First-principles data

compound & symmetry & case & lab value & theory & remark & result \\
\hline
tetragonal WO$_3$ & P4/nmm, no. 129 & (001)-plane biaxial strain: -3% & - & GGA-PBE & doubtful & hole effective mass (harmonic mean over directions) 1.496 mₑ \\
SnSi3C4 & Amm2 & +0.8% uniaxial strain along [100] & - & GGA-PBEsol & - & lowest ω$_{opt}$(Γ) (< 0 if imaginary) 153.1 cm-1 \\
wurtzite GaP & P63mc & - & GaP (F-43m): shear modulus = 56.5 GPa; GaP (zincblende, F-43m): Young's modulus = 142.9 GPa (isotropic polycrystal average) & GFN1-xTB (tight binding) & - & isotropic shear modulus μ (Hill approximation) 38.92 GPa; modulus of elasticity (Hill average) 98.32 GPa; stiffness matrix element C11 125.7 GPa; stiffness matrix element C12 46.45 GPa; stiffness matrix element C13 32.84 GPa; stiffness matrix element C33 146.6 GPa \\
Ag3Cu3N2 & P-4m2 & -0.75% uniaxial strain along [110] & - & GGA-PBE & - & mean atomic volume 17.1 Å3/atom \\
orthorhombic HfNbO₄ & Pmmn, orthorhombic & under biaxial strain of +1% in the (001) plane & - & GGA-PBE & - & largest O–ligand distance in the first coordination shell 2.075 Å; strain component in the direction normal to (001) -0.530 % \\
Al6Te7 & P21/m & on the lattice of Al6Se7 & - & DFT-LDA & - & mean density of states in a window of roughly ±0.4 eV centred on E$_F$ 0.228 states/eV per atom \\
ordered GeTe$_{0.5}$Se$_{0.5}$ & Pmc2$_1$, no. 26 & +2.4% equibiaxial strain in (001), other strain components zero & - & rVV10 & - & lowest ω$_{opt}$(Γ) (< 0 if imaginary) 17.04 cm-1 \\
ordered InSe$_{0.75}$S$_{0.25}$ & P3m1, no. 156 & +6.75% shear, axes [11$\bar{2}$0] and [0001] & - & SevenNet-l3i5+D3(BJ) (machine-learned potential) & - & E(ε) − E(0) 2.325 meV atom⁻¹; shear stress τ 0.144 GPa \\
Sr2RuBiO6 & P4/mmm & on the lattice of Sr2RuNbO6 & - & GGA-PBE & - & mean density of states in a window of roughly ±0.2 eV centred on E$_F$ 0.335 states/eV per atom; maximum atom-resolved spin moment 1.228 μ_B \\
AlB$_3$N$_4$ & Imm2, no. 44 & at a pressure of 6 GPa & - & PBE+D3(BJ) & - & theoretical minimum vertical band gap 2.386 eV \\
MgZr$_2$N$_3$Br & P4/mmm, no. 123 & - & - & PET-OMAD-S (machine-learned potential) & - & isotropic shear modulus μ (Hill approximation) 74.77 GPa; modulus of elasticity (Hill average) 190.4 GPa; stiffness matrix element C11 329.8 GPa; stiffness matrix element C12 99.51 GPa; stiffness matrix element C13 50.45 GPa; stiffness matrix element C33 232.4 GPa \\
ordered Al$_{0.5}$Ga$_{1.5}$O$_3$ & R3, no. 146 & +3% equibiaxial strain in (0001), other strain components zero & - & DFT-LDA & - & m$_e$* 0.25 mₑ \\
SbGaSe2Te & Cm & -1% biaxial strain in the (100) plane & - & PBE+D3(BJ) & - & mean atomic volume 25.3 Å3/atom \\
Hf$_3$Nb$_2$WN$_6$ & Cmmm, no. 65 & at a pressure of 10 GPa & - & PET-MAD-S 1.6 (machine-learned potential) & - & mean atomic volume 10.7 Å3/atom \\
Ag$_3$Cu$_3$Sn$_2$ & Pm, no. 6 & +2% uniaxial strain parallel to [001] & - & GGA-PBEsol & - & mean atomic volume 16.1 Å3/atom \\
Ta$_4$MoC$_5$ & R$\bar{3}$m, no. 166 & - & - & SCAN & - & mean density of states in a window of roughly ±0.2 eV centred on E$_F$ 0.343 states/eV per atom \\
GeTiO$_4$ & P6$_3$, no. 173 & - & - & GGA-PBEsol & - & c lattice constant 9.439 Å; volumetric mass density 2.381 g/cm³ \\
ordered Ba$_{0.5}$Sr$_{0.5}$ZrO$_3$ & Amm2, no. 38 & - & - & GGA-PBE & doubtful & hole effective mass (harmonic mean over directions) 1.301 mₑ \\
In$_2$GaN$_3$ & P3m1, no. 156 & - & - & GGA-PBEsol & - & isotropic shear modulus μ (Hill approximation) 62.72 GPa; modulus of elasticity (Hill average) 164.7 GPa; stiffness matrix element C11 230.7 GPa; stiffness matrix element C12 105.8 GPa; stiffness matrix element C13 92.86 GPa; stiffness matrix element C33 278.6 GPa \\
Co3Sn2S2 & R-3m & -0.5% biaxial strain in the (0001) plane & unstrained Co3Sn2S2 (R-3m): saturation moment per atom = 0.1314 μB (single crystal, magnetisation) & HSE & - & magnetic moment per atom 0.14 μ_B/atom \\
BeO & P4$_2$/mnm, no. 136 & +2% equibiaxial strain in (001), other strain components zero & unstrained BeO (wurtzite, P63mc): band gap = 10.6 eV & GW (G₀W₀@PBE) & - & theoretical band gap 9.58 eV \\
TlGaSSe & R3m, no. 160 & - & - & PBE+D3(BJ) & - & mean atomic volume 25.4 Å3/atom \\
AgInSn$_2$ & P$\bar{6}$m2, no. 187 & -3% uniaxial strain parallel to [11$\bar{2}$0] & - & GGA-PBEsol & - & uniaxial stress (+ tensile, − compressive) -0.407 GPa \\
ordered Mg$_{0.75}$Zn$_{0.25}$O & P2/m, no. 10 & - & - & GGA-PBE & - & bulk modulus 153 GPa \\
K2CdSe2O6 & R-3m & - & - & GGA-PBEsol & - & theoretical minimum vertical band gap 4.011 eV \\
InGa$_2$As$_3$ & P3m1, no. 156 & - & - & GGA-PBEsol & - & formation energy per atom -0.25 eV/atom \\
BN & P$\bar{6}$m2, no. 187 & +1% uniaxial strain parallel to [11$\bar{2}$0] & - & DFT-LDA & - & lowest ω$_{opt}$(Γ) (< 0 if imaginary) 59.99 cm-1 \\
B2 TiRu & Pm$\bar{3}$m, no. 221 & - & volume = 14.47 Å³/atom (diffraction) & PET-OMat-S (machine-learned potential) & - & mean atomic volume 14.6 Å3/atom \\
NbMo$_3$ & Cmmm, no. 65 & uniaxial [010] strain of +2%, laterally clamped & - & r²SCAN & - & mean NN distance 2.731 Å; shortest Nb nearest-neighbour distance 2.799 Å; largest Nb–ligand distance in the first coordination shell 2.808 Å \\
IrMoO$_5$ & Pmma, no. 51 & +1.2% shear, axes [001] and [010] & - & GGA-PBEsol & - & mean density of states in a window of roughly ±0.4 eV centred on E$_F$ 0.362 states/eV per atom; E(ε) − E(0) 0.347 meV atom⁻¹; shear stress τ 0.816 GPa \\
W$_3$Re & Pm$\bar{3}$n, no. 223 & - & - & GGA-PBE & - & formation energy per atom 0.02 eV/atom \\
AuSbAsCl & P3m1, no. 156 & at a pressure of 2 GPa & - & r2SCAN+rVV10 & - & mean density of states in a window of roughly ±0.4 eV centred on E$_F$ 0.393 states/eV per atom \\